Simulation summary

According to BLYP, IrNi3GeSi3 [Pm] has a volume of 14.2 Å³/atom.
According to SevenNet-0 (machine-learned potential), 4H-zinc sulfide has a volume of 20.3 Å³/atom. In the lab, it shows a volume of 19.81 Å³/atom (4-layer polytype, diffraction).
According to PBE, rock salt hafnium nitride has a volume of 11.8 Å³/atom. Measurements on it find a volume of 11.53 Å³/atom (diffraction).
According to SevenNet-0 (machine-learned potential), W6C5 [C2/m] (uniaxially strained by +0.5% along [100]) has a volume of 11.2 Å³/atom.
At the PBE level, NbSiC2 [P63mc] shows a volume of 12.4 Å³/atom.
According to PBEsol, Pd3AgAuIn [P3m1] has a volume of 16.1 Å³/atom.
At the PBE level, silver shows a volume of 17.8 Å³/atom. Experimentally, Ag (Fm-3m) has a volume of 16.87 Å³/atom (diffraction).
At the LDA level, W2Mo2S3Se5 [P3m1] (external pressure of 8 GPa) shows a volume of 17.0 Å³/atom.
According to MACE-MPA-0 (machine-learned potential), In3As2Sb [Cm] has a volume of 31.9 Å³/atom.
At the PBEsol level, Ru2Cu [I4/mcm] shows a volume of 13.0 Å³/atom.
According to MACE-MPA-0 (machine-learned potential), Pt2PdNiSi4 [Pm] (at 16 GPa) has a volume of 13.4 Å³/atom.
At the LAK level, platinum (external pressure of 8 GPa) shows a volume of 15.5 Å³/atom. When Pt (Fm-3m) at ambient pressure is measured, the volume is 15.08 Å³/atom (diffraction).
At the PBE+D3(BJ) level, Ga2Al2SbAs3 [Cm] shows a volume of 24.7 Å³/atom.
At the PBEsol level, ScMo2Cr [P2/m] (-2% biaxial strain in the (100) plane) shows a volume of 15.0 Å³/atom.
At the SevenNet-0 (machine-learned potential) level, KEuHfWO6 [F-43m] shows a volume of 13.6 Å³/atom.
According to Stillinger-Weber (force field), CdZn5S6 [P3m1] (external pressure of 1.5 GPa) has a volume of 20.2 Å³/atom.
At the PBE level, In3P2Sb [P3m1] shows a volume of 29.5 Å³/atom.
At the optB88-vdW level, SbTaCl8 [Cmmm] (external pressure of 0.5 GPa) shows a volume of 26.6 Å³/atom.
At the MACE-MPA-0 (machine-learned potential) level, AuGaO2 [P63/mmc] shows a volume of 12.6 Å³/atom.
According to PET-OMat-S+D3(BJ) (machine-learned potential), Ga4SeS3 [P3m1] (+1% biaxial strain in the (0001) plane) has a volume of 22.6 Å³/atom.
According to r²SCAN, Mo2CrN3 [Cmc21] has a volume of 9.4 Å³/atom.
According to PET-MAD-S 1.6+D3(BJ) (machine-learned potential), In4Se3S [Cm] (under biaxial strain of +3% in the (100) plane) has a volume of 29.6 Å³/atom.
At the PET-OMat-S (machine-learned potential) level, MgHgSe2 [R3m] (under biaxial strain of -1% in the (10-10) plane) shows a volume of 28.5 Å³/atom.
According to PBEsol, CSi2O6 [C222] has a volume of 11.6 Å³/atom.
According to PET-MAD-S 1.6 (machine-learned potential), hafnium titanate [I-4m2] (under biaxial strain of +1.5% in the (001) plane) has a volume of 12.8 Å³/atom.
At the rev-vdW-DF2 level, Hf3S2Se3Te [P3m1] (+1.2% biaxial strain in the (0001) plane) shows a volume of 25.0 Å³/atom.
At the GFN1-xTB (tight binding) level, WMoSe4 [P-3m1] (remark: doubtful: it relaxed to a cell whose proportions differ from the given one's by over 8%) shows a volume of 19.3 Å³/atom.
At the WC level, CePtGa3 [I-4m2] shows a volume of 18.6 Å³/atom.
According to MACE-MPA-0 (machine-learned potential), TaNbC2 [P3m1] has a volume of 11.3 Å³/atom.
According to PBE, Ru2IrCo [P3m1] has a volume of 13.4 Å³/atom.
According to PBEsol, ScPb2BiO6 [Amm2] has a volume of 14.6 Å³/atom.
According to PBE, V6Al16Pb7 [Fm-3m] has a volume of 22.1 Å³/atom.